Formula	Space group	System	Theory	Remark	Result	expt.
NpOsSi	Pnma	-	DFT (r2SCAN)	-	formation energy -0.63 eV/atom	-
F$_8$PaSc	P4/mcc	-	r²SCAN+rVV10	-	volume 11.9 Å³/atom	-
C$_2$ClSc$_3$	P$\bar{3}$m1	-	r²SCAN+rVV10	-	density 3.62 g/cm³; energy above competing phases -62 meV/atom; cohesive energy 6.14 eV/atom	-
Al$_6$GdLu	Fm$\bar{3}$m	-	DFT (r2SCAN)	-	density 5.50 g/cm³; energy above competing phases 22 meV/atom; cohesive energy 4.17 eV/atom; states at Fermi level 0.27 per eV per atom	-
CsCuPr$_2$Te$_4$	Cmcm	-	DFT (PBE)	4f levels left out	theoretical band gap 0.52 eV	-
Sr2CaWO6	P21/c	-	hybrid DFT (HSE06)	-	theoretical least direct gap 4.70 eV; theoretical band gap with spin-orbit coupling 4.61 eV	optical gap = 3.6 eV (at room temperature, from the onset of optical absorption), band gap = 3.51 eV (double perovskite, powder, optical gap quoted from earlier work)
BRh$_3$Sc	P4/m	-	DFT (r2SCAN)	the magnetic order is undecided	largest atomic moment 1.96 μB; magnetisation 0.13 T; size of the spin polarisation at Fermi level 14 %	-
BiCmBr6	R3	-	the Hubbard-I limit (on PBEsol, with multiplets scaled as the lanthanides' are)	-	f ion's valence in the Hubbard-I limit 3; energy to bring an electron from the filled bands into the f shell, in the Hubbard-I limit 5.0 eV	-
KTlCr2Se4	P2/m	transition: Curie	PBE force theorem, mean field	-	mean-field Curie temperature by the force theorem 233 K	-
Rb2AgCuCl6	I4/mmm	-	HSEsol	-	theoretical least direct gap 0.51 eV; density 3.65 g/cm³; energy above competing phases 23 meV/atom	-
MgSiAs2	C222	-	GW (G₀W₀@r²SCAN)	-	theoretical band gap 1.87 eV	MgSiAs2 (I-42d): optical gap = 1.83 eV (at an unstated temperature)
Cd$_4$GdIn	F$\bar{4}$3m	-	DFT (r2SCAN)	-	largest atomic moment 7.34 μB; magnetisation 0.00 T; size of the spin polarisation at Fermi level 0.0 %; lead of parallel spins over the best other order -16 meV per magnetic atom	-
CrTiF6	R-3	-	r²SCAN+rVV10	-	formation energy -3.41 eV/atom	-
Be$_2$Mn	P6$_3$/mmc	-	DFT (r2SCAN)	-	shear modulus 152 GPa; Young's modulus 304 GPa	-
ClCrI$_3$V	C2/c	-	r²SCAN+U+rVV10	-	formation energy -0.80 eV/atom	-
O$_{12}$Ra$_4$Si$_3$Ti	Pm	-	hybrid DFT (HSE06)	-	net magnetic moment 0.00 μB/atom	-
Gd$_2$IrPt$_3$	R$\bar{3}$m	-	DFT (r2SCAN)	-	formation energy -1.04 eV/atom	-
F$_4$KMn	I$\bar{4}$	-	DFT (PBE)	-	volume 17.3 Å³/atom	F4KMn (P21/c): volume = 14.15 Å³/atom (293 K, diffraction)
CaNiAsH	P4/nmm	-	PBEsol+DMFT at 600 K with a fixed double counting	-	magnetic ions' share of the states at the poorer edge of the gap by DMFT, taken as 0 if there is no gap or a wide band sets it 0.0 %	-
Sb(AsF6)F2	P1	-	hybrid DFT (HSE06)	-	theoretical least direct gap 6.37 eV	-
AgGaGeSe4	I-4	-	a fit to the RPA's screening (on r²SCAN's bands)	-	inverse range of the screening 1.20 Å⁻¹	-
F$_6$Ni$_3$O$_6$Sb$_4$	I$\bar{4}$3m	-	DFT (PBE)	-	theoretical band gap 1.48 eV	-
O$_6$Rb$_2$ThU	Fm$\bar{3}$m	-	hybrid DFT (HSE06)	-	theoretical band gap 3.81 eV	-
VMo2N3	P-6m2	-	DFT (r2SCAN)	-	formation energy -0.78 eV/atom	-